* CdMg4S2Te3 (Cm, monoclinic): PBEsol B_0 44 GPa
* Ca2YAuO6 (calcium yttrium gold oxide) (Fm-3m, cubic): LDA (remark: doubtful) hole effective mass (harmonic mean over directions) 1.849 mₑ
* intermetallic MoCo (P4/mmm, tetragonal), biaxially strained by +2% in the (001) plane: HSE06 (remark: without LO-TO splitting) highest optical phonon frequency at Γ 240 cm⁻¹
* intermetallic NbAl5 (Cm, monoclinic): PBEsol+DMFT largest persistent d-electron local moment in the paramagnet 0.000 μ_B, largest equal-time local magnetic moment of any d shell 1.736 μ_B, quasiparticle mass enhancement 1/Z 1.043
* Li2BaP2 (I4/mmm): PET-MAD-S 1.6 (machine-learned potential) elastic modulus C44 48.09 GPa, Poisson's ratio (Hill) 0.148, polycrystalline longitudinal sound velocity 5.364 km/s, transverse elastic wave velocity in the polycrystal 3.448 km/s, Debye temperature derived from elastic moduli 415.9 K
* Cd3In2GaP3Se3 (Cm, monoclinic), biaxially strained by -0.8% in the (010) plane: HSE06 calculated band gap E_g 1.43 eV
* Rb5H4Cl (Immm, orthorhombic): HSE06 Debye temperature derived from elastic moduli 191.5 K
* ordered Cd0.25Mg0.75O (P-4m2, tetragonal): AM05 calculated direct band gap 1.785 eV
* CuGaCl4 (copper gallium chloride) (I-4, tetragonal): HSE06 ΔH_f -1.07 eV atom⁻¹
* MgAu2F8 (C2/m): optB88-vdW mean atomic volume 13.8 Å³/atom [lab value: MgAu2F8 (P21/c): volume 14.02 Å³/atom (diffraction)]
* Ti2GaP (R-3m): r²SCAN crystallographic density D_x 4.985 g/cc, mean nearest-neighbour distance 2.490 Å, unit-cell parameter a 3.412 Å, length of lattice vector c 19.47 Å, average of the 6 shortest interatomic distances from the Ti site 2.557 Å
* intermetallic La3Ga2 (I4/mmm, tetragonal): WC density of states within about 0.2 eV of the Fermi energy 1.087 states/eV per atom